{"formula": "monoclinic Cd1 H2 O2", "sg": "#8", "xc": "r2SCAN+rVV10", "cell volume per atom [Å^3/atom]": 9.8, "measured": "volume 9.85 Å³/atom (diffraction)"}
{"formula": "rhombohedral Br1 K1 O3", "sg": "#160", "xc": "r2SCAN", "cell volume per atom [Å^3/atom]": 16.9, "measured": "volume 16.95 Å³/atom (diffraction)"}
{"formula": "orthorhombic Cd1 Li2 O4 Si1", "sg": "#31", "xc": "r2SCAN", "cell volume per atom [Å^3/atom]": 10.9, "measured": "Cd1 Li2 O4 Si1 (Pnma): volume 11.11 Å³/atom (diffraction)"}
{"formula": "InGaAl2N4", "sg": "Pm", "xc": "HSE06", "cell volume per atom [Å^3/atom]": 11.8}
{"formula": "trigonal Ag3 Cu1 Mg5", "sg": "#162", "xc": "r2SCAN", "cell volume per atom [Å^3/atom]": 17.8}
{"formula": "RaBaI2F2", "sg": "P4mm", "xc": "r2SCAN", "cell volume per atom [Å^3/atom]": 30.4}
{"formula": "hexagonal S1 Sc1", "sg": "#194", "xc": "r2SCAN", "cell volume per atom [Å^3/atom]": 18.0, "measured": "S1 Sc1 (Fm-3m): volume 17.23 Å³/atom (diffraction)"}
{"formula": "rhombohedral Br2 C1 Lu2", "sg": "#166", "xc": "r2SCAN+rVV10", "cell volume per atom [Å^3/atom]": 21.9}
{"formula": "orthorhombic B4 Mg1 Ti1", "sg": "#71", "xc": "r2SCAN", "cell volume per atom [Å^3/atom]": 9.0}
{"formula": "B2 RhSi", "xc": "r2SCAN", "cell volume per atom [Å^3/atom]": 12.9, "measured": "RhSi (P21/c): volume 13.04 Å³/atom (diffraction)"}
{"formula": "Zr2PN", "sg": "P63/mmc", "xc": "r2SCAN", "cell volume per atom [Å^3/atom]": 15.2}
{"formula": "Ba2(O2)F2", "sg": "C2/m", "xc": "BEEF-vdW", "cell volume per atom [Å^3/atom]": 19.0}
{"formula": "trigonal Cu4 La1 O1 P1", "sg": "#147", "xc": "r2SCAN+rVV10", "cell volume per atom [Å^3/atom]": 14.6}
{"formula": "ZrCu2Be3", "sg": "P6/mmm", "xc": "r2SCAN", "cell volume per atom [Å^3/atom]": 11.7}
{"formula": "rhombohedral P2 S6 Sn2", "sg": "#148", "xc": "HSE06+D3", "cell volume per atom [Å^3/atom]": 22.9, "measured": "P2 S6 Sn2 (P21/c): volume 22.66 Å³/atom (diffraction)"}
{"formula": "orthorhombic Li1 Pd1", "sg": "#63", "xc": "r2SCAN", "cell volume per atom [Å^3/atom]": 14.2, "measured": "Li1 Pd1 (P-6m2): volume 13.85 Å³/atom (diffraction)"}
{"formula": "monoclinic As1 P1 Ru1", "sg": "#10", "xc": "r2SCAN", "cell volume per atom [Å^3/atom]": 15.7}
{"formula": "triclinic Nb2 Se9", "sg": "#2", "xc": "r2SCAN+rVV10", "cell volume per atom [Å^3/atom]": 26.0}
{"formula": "tetragonal As1 Pt5 Tl1", "sg": "#123", "xc": "r2SCAN", "cell volume per atom [Å^3/atom]": 16.7}
{"formula": "monoclinic Cl1 Ge1 I2 Tl1", "sg": "#8", "xc": "r2SCAN+rVV10", "cell volume per atom [Å^3/atom]": 36.7}
{"formula": "tetragonal Bi2 Br1 Li1 Sr1", "sg": "#139", "xc": "r2SCAN", "cell volume per atom [Å^3/atom]": 29.4}
{"formula": "Na2PbBi", "sg": "Fm-3m", "xc": "r2SCAN+rVV10", "cell volume per atom [Å^3/atom]": 27.3}
{"formula": "trigonal Ba1 Ge2 K2 O12 Te2", "sg": "#147", "xc": "HSE06+D3", "cell volume per atom [Å^3/atom]": 14.4}
{"formula": "Mn2ZnAs2", "sg": "P42/nmc", "xc": "r2SCAN", "cell volume per atom [Å^3/atom]": 20.1, "measured": "Mn2ZnAs2 (P-3m1): volume 19.13 Å³/atom (diffraction)"}